SnSi3C2Ge2 (space group Cm) was studied in GFN1-xTB (tight binding), where its bulk modulus K equals 112 GPa.

In7P4As3 (space group Cm) (+1.2% (001) biaxial strain) was studied in PBEsol+D3(BJ), where its strain energy equals 2.947 meV per atom and its average in-plane stress (tensile positive) equals 1.484 GPa.

In3GaPAs3 (space group R3m) (+3% uniaxial strain along [11-20], other dimensions held) was studied in GGA-PBEsol, where its strain energy equals 6.438 meV per atom and its stress along the uniaxial loading direction (positive for tension) equals 2.793 GPa.

Pb2ScNbO6 (space group P4/mmm) was studied in MACE-MPA-0 (machine-learned potential) (remark: without LO-TO splitting), where its highest optical phonon frequency at Γ equals 715 cm^-1.

Ni4GeSi3 (space group Pm) was studied in RPBE, where its calculated E_g equals 0.00 eV.

the Ti-Ta-Al compound TiTaAl4 (space group F222) was studied in EAM (force field), where its lowest optical-branch frequency at the BZ center (negative for an imaginary mode) equals 47.23 cm^-1.

Within GGA-PBEsol, Cu2SeSO8 (space group Amm2) is found to have an atomic volume of 11.4 Å^3/atom.

Experimentally, HInO2 (Pmn21) has an optical gap of 3.7 eV (at an unstated temperature, by diffuse reflectance, on a powder). Within GGA-PBEsol, HInO2 (space group Pmn2_1) (-1.2% (001) biaxial strain) is found to have a calculated direct gap E_g,dir of 1.792 eV.